First-principles data

NaHF2 in I4/mcm by PET-OMAD-S (machine-learned potential) => elastic stiffness constant C44 10.39 GPa, Poisson's ratio (Voigt–Reuss–Hill average) 0.281, longitudinal acoustic velocity (polycrystalline average) 4.912 km/s, shear sound speed (polycrystalline) 2.711 km/s, elastic Debye temperature θD 418.8 K
hexagonal disilver oxide by PET-OMAD-S (machine-learned potential) => elastic stiffness constant C44 47.50 GPa, Poisson's ratio (Voigt–Reuss–Hill average) 0.381, longitudinal acoustic velocity (polycrystalline average) 4.202 km/s, shear sound speed (polycrystalline) 1.846 km/s, elastic Debye temperature θD 259.4 K; vs measured: Ag2O (Pn-3m): Debye temperature 90 K
Ag in Fm-3m by GGA-PBE => elastic stiffness constant C44 43.54 GPa, Poisson's ratio (Voigt–Reuss–Hill average) 0.360, longitudinal acoustic velocity (polycrystalline average) 3.600 km/s, shear sound speed (polycrystalline) 1.682 km/s, elastic Debye temperature θD 215.9 K; vs measured: C44 44.8 GPa (single crystal, 293 K, ultrasonic), Poisson's ratio 0.367 (isotropic), longitudinal speed of sound 3.65 km/s (polycrystal, 295 K), transverse speed of sound 1.59 km/s (polycrystal, 293 K), Debye temperature 225 K (fcc, bulk value)
TaMo2 in I4/mmm by PET-OMAD-S (machine-learned potential) => elastic stiffness constant C44 71.99 GPa, Poisson's ratio (Voigt–Reuss–Hill average) 0.341, longitudinal acoustic velocity (polycrystalline average) 5.183 km/s, shear sound speed (polycrystalline) 2.548 km/s, elastic Debye temperature θD 337.9 K